Cs2Hg6S7 (space group P42nm, No. 102)
functional: PBE
E_form: -0.4 eV/atom

Cd2SnO4 (space group Pbam, No. 55)
functional: r2SCANh
unit cell dimension a: 5.567 angstrom
cell parameter along the b axis: 9.907 angstrom
length of lattice vector c: 3.189 angstrom
experiment: a = 5.546, b = 9.888, c = 3.193 Å (diffraction, on the paper's own axes)

CoB (space group Pnma, No. 62)
functional: PBE
spin moment at the Co site: 0.00 μB

Ta2NiS5 (space group Cmcm)
functional: r2SCAN, corrected for spin-orbit coupling
E_form: -1.1 eV/atom

3C-SiC (space group F-43m)
functional: r2SCAN+D4
unit cell dimension a: 4.347 angstrom
experiment: a = 4.36 Å (3C, 300 K)

Tl3TaS4 (space group I-43m), on the r2SCAN+rVV10 structure
functional: PBE0
calculated Eg^dir: 3.94 eV
experiment: band gap = 2.7 eV (optical absorption edge)

beta-MnS (space group F-43m)
functional: vdW-DF3-opt2
E_form: -0.6 eV/atom
experiment: formation enthalpy = -47.6 kcal/mol (β, sphalerite, 298 K)

YCd4O(BO3)3 (space group Cm, No. 8), r²SCAN-relaxed geometry
functional: HISS
calculated E_gap: 4.7 eV

TiOCl (space group Pmmn, No. 59)
functional: LDA
elastic stiffness c33: 33.0 GPa
elastic stiffness c44: 15.7 GPa
elastic stiffness c66: 50.0 GPa

AgBiP2Se6 (space group R-3, No. 148)
functional: revPBE
remark: it relaxed far from the starting structure
unit cell dimension a: 6.853 angstrom
length of lattice vector c: 57.760 angstrom
experiment: a = 6.644, c = 39.636 Å (powder X-ray diffraction)

α-KYbW2O8
functional: r2SCAN+D3
mean atomic volume: 13 Å³ per atom

NaYTe4O10 (space group P42/nbc, No. 133)
functional: LAK
calculated E_gap: 3.9 eV